Simulation summary

tetragonal Sc5SbBi4 (I4/m, No. 87) | MACE-MPA-0 (machine-learned potential) | modulus of rigidity (Hill average) 35.10 GPa | aggregate Young's modulus Y (VRH) 88.40 GPa | C11 124.0 GPa | C12 35.24 GPa | C13 24.46 GPa | C33 134.1 GPa
monoclinic ordered Cs0.5K0.5O (C2/c, No. 15) | GW (G₀W₀@r²SCAN) | calculated energy band gap 3.90 eV
tetragonal Al5CoFe4 (P4/mmm, No. 123) | N12 | V/N 11.3 Å³ per atom
rhombohedral CrCuTe2 (R-3m, No. 166) | PET-OMat-S (machine-learned potential) | V/N 27.4 Å³ per atom
tetragonal AgMnHf (I4mm, No. 107) | MACE-MPA-0 (machine-learned potential) (remark: doubtful: it relaxed to a cell whose proportions differ from the given one's by over 8%) | min. optical phonon freq. at Γ (imag. as negative) 103.8 cm^-1
2H delafossite silver aluminate, +2.4% biaxial strain in the (11-20) plane, other dimensions held | DFT-HSE06 | calculated energy band gap 2.62 eV; vs measured: unstrained AgAlO2 (Pna21): band gap = 2.95 eV (powder)
orthorhombic Zr2Te (Cmcm, No. 63), -3% biaxial strain in the (010) plane | HSEsol+SOC | electronic DOS in a window of about ±0.2 eV centered on the Fermi energy 0.412 states/eV per atom
fluorite titanium dioxide (Fm-3m, No. 225) | DFT-HSE06 | calculated smallest direct gap 3.379 eV | relative energy vs. the Pbcn polymorph 290.2 meV atom⁻¹; vs measured: TiO2 (anatase, I41/amd): smallest direct gap = 3.5 eV
trigonal Mg2SiS4 (P-3m1, No. 164) | DFT-HSE06 (remark: doubtful: it includes the strain energy of another functional's geometry) | E_form -1.21 eV atom⁻¹
cubic Au2MnIn (Fm-3m, No. 225) | DFT-r2SCAN | net magnetic moment μ 1.06 μB per atom
monoclinic GaSc5N6 (C2/m, No. 12) | SCAN (remark: doubtful) | conduction-band effective mass 0.32 m0
monoclinic C14H20CuF12N2O2 (P2/c, No. 13), at 1.5 GPa | HSE06+D3 | calculated energy band gap 3.77 eV